Q: What does DFT (r2SCAN) give for Zr_Ta in TaRh [P21/m] (substitution level 1/16)?
A: The a is 2.845 Å, the cell length b is 4.587 Å, the unit-cell edge length c is 4.919 Å, the ⟨d⟩ from the doped site to its 12 NNs is 2.897 Å and the volume change per atom is 0.750 %.

Task: estimate the DFT (r2SCAN) result for Co_Ni (6-fold site) in Ni2AgAl3 [P3m1] (substitution level 1/8).
Answer: a 2.776 Å, unit-cell edge length c 12.39 Å, ⟨d⟩ from the doped site to its 6 NNs 2.442 Å and volume change per atom -0.088 %

Task: estimate the DFT (PBEsol) result for CoPd12In3 [P4/mmm].
Answer: a 3.932 Å and unit-cell edge length c 15.68 Å

Q: What does DFT (r2SCAN) give for Pt3NiAl4 [P4/mmm]?
A: The a is 5.939 Å and the unit-cell edge length c is 3.124 Å.

Task: estimate the DFT (r2SCAN) result for Au6Ag5Ge [Immm].
Answer: a 4.138 Å, cell length b 8.168 Å and unit-cell edge length c 12.38 Å

Q: What does DFT (r2SCAN) give for InAu2Sb [R-3m]?
A: The a is 4.183 Å, the unit-cell edge length c is 18.11 Å, the calculated density is 11.45 g/cc, the mean distance to the closest neighbouring atom is 2.846 Å and the separation of the closest pair of atoms is 2.845 Å.

Q: What does r2SCAN+D3(BJ) give for Ta substituting for In (6-fold site) in In3Se4 [R-3m] (8.33% Ta)?
A: The a is 4.019 Å, the unit-cell edge length c is 38.71 Å, the ⟨d⟩ from the doped site to its 6 NNs is 2.614 Å and the volume change per atom is 2.342 %.

Task: estimate the DFT (r2SCAN) result for Y2MnS4 [I41/amd].
Answer: a 7.842 Å and unit-cell edge length c 11.09 Å

Task: estimate the DFT (r2SCAN) result for Bi_Te (site 4 of 4) in HgZn7S4Te4 [P3m1] (substitution level 1/12).
Answer: a 4.090 Å, unit-cell edge length c 27.29 Å, ⟨d⟩ from the doped site to its 4 NNs 2.615 Å and volume change per atom 0.074 %

Q: What does DFT (r2SCAN) give for Hf_Ti (12-fold site) in Ti4Ga2AlGe5 [C2] (substitution level 1/16)?
A: The a is 5.243 Å, the cell length b is 5.243 Å, the unit-cell edge length c is 14.24 Å, the ⟨d⟩ from the doped site to its 12 NNs is 2.942 Å and the volume change per atom is 0.724 %.

Task: estimate the DFT (PBEsol) result for MnCu4S5 [I-4].
Answer: a 8.088 Å, unit-cell edge length c 5.121 Å, calculated density 4.653 g/cc, mean distance to the closest neighbouring atom 2.167 Å and separation of the closest pair of atoms 2.124 Å

Q: What does DFT (r2SCAN) give for CaAl2O4 [P21/m]?
A: The a is 5.559 Å, the cell length b is 3.762 Å, the unit-cell edge length c is 7.052 Å and the conventional-cell β is 101.4 degrees.
Measurements on it find a = 5.556, b = 3.763, c = 7.056 Å (on the paper's own axes).

Task: estimate the DFT (r2SCAN) result for HfZrMoRh [F-43m].
Answer: a 6.560 Å

Task: estimate the DFT (r2SCAN) result for PtNi2Cu3Al6 [Fmm2].
Answer: a 5.899 Å, cell length b 5.919 Å and unit-cell edge length c 17.57 Å

Q: What does DFT (r2SCAN) give for Ti_W (14-fold site) in W [Pm-3n] (x_Ti = 6.25%)?
A: The a is 5.051 Å, the ⟨d⟩ from the doped site to its 14 NNs is 2.934 Å and the volume change per atom is -0.101 %.

Q: What does DFT (r2SCAN) give for Pb_Zn in zinc-blende ZnSe (x_Pb = 6.25%)?
A: The a is 5.735 Å, the ⟨d⟩ from the doped site to its 4 NNs is 2.868 Å and the volume change per atom is 3.755 %.

Task: estimate the hybrid DFT (HSE06) result for Ni_Co in a sheet of AuCoF6 (substitution level 1/4).
Answer: a 4.784 Å, cell length b 5.474 Å, vertical height h between the lowest and highest atoms 2.995 Å, ⟨d⟩ from the doped site to its 2 NNs 1.731 Å and relative variation of the area per atom -2.137 %

Q: What does r2SCAN+D3(BJ) give for W2MoS6 [P1]?
A: The a is 3.170 Å, the cell length b is 7.181 Å and the unit-cell edge length c is 7.849 Å.

Q: What does r2SCAN+rVV10 give for Ge3S2Se [P21/m]?
A: The a is 5.782 Å, the cell length b is 3.665 Å and the unit-cell edge length c is 12.43 Å.

Task: estimate the DFT (PBEsol) result for Cu_Ni (next to 8 Fe and 4 Ni) in Fe3PtNi3 [I4mm] (substitution level 1/15).
Answer: a 2.557 Å, unit-cell edge length c 24.83 Å, ⟨d⟩ from the doped site to its 12 NNs 2.521 Å and volume change per atom 0.270 %

Q: What does DFT (r2SCAN) give for Hf3TaNb2C6 [C2/m]?
A: The a is 5.567 Å, the cell length b is 9.645 Å, the unit-cell edge length c is 5.584 Å, the calculated density is 11.44 g/cc, the mean distance to the closest neighbouring atom is 2.257 Å and the conventional-cell β is 109.4 degrees.

Q: What does hybrid DFT (HSE06) give for AgAlSe2 [Pna21]?
A: The a is 6.978 Å, the cell length b is 8.416 Å, the unit-cell edge length c is 6.781 Å, the calculated density is 4.883 g/cc, the mean distance to the closest neighbouring atom is 2.457 Å and the average distance from Al to its 4 nearest neighbors is 2.400 Å.
When AgAlSe2 (chalcopyrite, I-42d) is measured, the density is 5.07 g/cm³ (X-ray).

Task: estimate the DFT (r2SCAN) result for La2ScAlO6 [P21/c].
Answer: a 5.555 Å, cell length b 5.548 Å and unit-cell edge length c 9.593 Å

Q: What does r2SCAN+D3(BJ) give for In_Tl in SrTl2O2 [R-3m] (substitution level 1/14)?
A: The a is 3.597 Å, the unit-cell edge length c is 27.50 Å, the ⟨d⟩ from the doped site to its 3 NNs is 2.342 Å and the volume change per atom is -0.618 %.

Task: estimate the DFT (r2SCAN) result for Ba4Se3Te [Pmmm].
Answer: a 4.766 Å, cell length b 6.769 Å, unit-cell edge length c 9.558 Å, calculated density 4.921 g/cc, mean distance to the closest neighbouring atom 3.337 Å and average distance from Ba to its 6 nearest neighbors 3.379 Å

Q: What does DFT (r2SCAN) give for Zn5S3Se2 [R3m]?
A: The a is 3.885 Å and the unit-cell edge length c is 47.72 Å.

Task: estimate the DFT (r2SCAN) result for NiAuZn3 [P21/m].
Answer: a 5.982 Å, cell length b 3.683 Å, unit-cell edge length c 6.247 Å, calculated density 10.92 g/cc, mean distance to the closest neighbouring atom 2.563 Å and conventional-cell β 93.25 degrees

Task: estimate the DFT (r2SCAN) result for Hf8C4N [R-3m].
Answer: a 6.534 Å and unit-cell edge length c 15.81 Å

Q: What does DFT (PBEsol) give for Bi_W in WO3 [P-421m] (x_Bi = 12.5%)?
A: The a is 7.669 Å, the unit-cell edge length c is 3.900 Å, the ⟨d⟩ from the doped site to its 6 NNs is 2.041 Å and the volume change per atom is 2.710 %.

Q: What does hybrid DFT (HSE06) give for tetragonal InTe [I4/mcm]?
A: The a is 8.575 Å, the unit-cell edge length c is 7.190 Å, the calculated density is 6.091 g/cc, the mean distance to the closest neighbouring atom is 3.015 Å and the average distance from Te to its 2 nearest neighbors is 2.822 Å.
In experiments on it, a = 8.437, c = 7.139 Å (TlSe type, tetragonal) and the density is 6.29 g/cm³ (298 K).

Q: What does DFT (r2SCAN) give for In2Al6AsSb7 [P3m1]?
A: The a is 4.382 Å and the unit-cell edge length c is 28.86 Å.

Q: What does DFT (r2SCAN) give for Ta2VMn3 [P63/mmc] (remark: doubtful)?
A: The a is 4.994 Å, the unit-cell edge length c is 7.807 Å, the calculated density is 11.38 g/cc, the mean distance to the closest neighbouring atom is 2.564 Å and the average distance from Mn to its 12 nearest neighbors is 2.675 Å.